Simulation summary

crystal  space group  functional  result  measured
Mn3Rb2O4  C2/c  DFT-HSE06  theoretical least direct gap 2.32 eV  -
1T-hafnium diselenide  P-3m1  optB86b-vdW  theoretical least direct gap 1.38 eV  smallest direct gap = 2.02 eV (1T, reflectivity)
PdPbBr6  C2/c  DFT-HSE06  theoretical least direct gap 1.82 eV; theoretical band gap with spin-orbit coupling 1.62 eV  -
La4O4S3  Amm2  DFT-HSE06  theoretical least direct gap 3.39 eV; theoretical band gap with spin-orbit coupling 3.39 eV  -
copper aluminum ditelluride (CuAlTe2)  I-42d  HSEsol  theoretical least direct gap 2.24 eV; density 5.35 g/cm³; energy above competing phases -70 meV/atom  band gap = 2.18 eV (single crystal, 80 K, absorption edge from transmission and reflection), density = 5.5 g/cm³ (chalcopyrite)
HgAg2GeTeS3  Cm  DFT-HSE06  theoretical least direct gap 0.87 eV  -
SnTi3Y4O14  R-3m  DFT-HSE06  theoretical least direct gap 4.79 eV; theoretical band gap with spin-orbit coupling 4.76 eV  -
Ga2Sr3O6  R-3m  DFT-HSE06  theoretical least direct gap 4.46 eV  -